Calculated properties

Compound; Symmetry; Method; Volume [A^3/atom]; experimental value
Ca3Ge2Si2; Immm; DFT-r2SCAN; 23; -
La3Au2Si4 (lanthanum gold silicide); C2/m; DFT-r2SCAN; 23; -
Sn2ClF3; P2_1/m; r²SCAN+rVV10; 20; Sn2ClF3 (P212121): volume 20.39 Å³/atom (diffraction)
Ca3Mg2Sb4 (calcium magnesium antimonide); C2/m; r²SCAN+rVV10; 29; -
YSc3Cu8 intermetallic; P3m1; DFT-r2SCAN; 15; -
VCoIr6; P4/mmm; DFT-r2SCAN; 14; -
LaCoSn2 intermetallic; Cmcm; DFT-r2SCAN; 23; -
Ag3ZnAl6 intermetallic; P-3m1; DFT-r2SCAN; 16; -
Sc2SnN; R-3m; DFT-r2SCAN; 17; -
SnWO4 (tin tungsten oxide); P2/c; DFT-r2SCAN; 16; SnWO4 (Pnna): volume 13.65 Å³/atom (diffraction)
Cs2Sc2ZrTe6 (cesium scandium zirconium telluride); C2/m; r²SCAN+rVV10; 37; -
Sc2NiPdC (scandium nickel palladium carbide); P4/mmm; DFT-r2SCAN; 15; -
Sc2Au2Zn3 intermetallic; C2/m; DFT-r2SCAN; 18; -
Ba6AgSb2I3; C2/m; r²SCAN+rVV10; 43; -
Ti2NiAs; P21/m; DFT-r2SCAN; 15; -
ZnNiCoO(PO4)2; Pnma; r²SCAN+U; 11; -
K2S2O5; P2_1/m; DFT-r2SCAN; 18; volume 17.50 Å³/atom (diffraction)
Np2O5; P2/c; r²SCAN+U; 16; -
La8Pd5Pt intermetallic; I-4; DFT-r2SCAN; 28; -
RbCuUS4 (rubidium copper uranium sulfide); P-1; DFT-r2SCAN; 24; -
Sc5Ru intermetallic; C2/m; DFT-r2SCAN; 22; -
C7H8AuBrN2; P-1; r²SCAN+rVV10; 11; volume 11.68 Å³/atom (100 K, diffraction)
Ti4Ta3 intermetallic; P2_1/m; DFT-r2SCAN; 18; -
SiSe2; I4/mcm; r²SCAN+rVV10; 30; SiSe2 (Ibam): volume 28.25 Å³/atom (diffraction)
La5Co2Ni intermetallic; I4/mcm; DFT-r2SCAN; 26; -
Ba2CaPbF8; I4/mmm; DFT-r2SCAN; 17; -
LuTeI; P3m1; r²SCAN+rVV10; 36; -
LiEuLuS3; C2/m; DFT-r2SCAN; 21; -
C16H11Cl4CsO6; P-1; r²SCAN+rVV10; 13; volume 13.37 Å³/atom (200 K, diffraction)
Ta2MoIr intermetallic; P4/mmm; DFT-r2SCAN; 16; -
CaLaAlO4 (calcium lanthanum aluminum oxide); I4mm; DFT-r2SCAN; 12; -
Mg2TcGa3; R-3m; DFT-r2SCAN; 17; -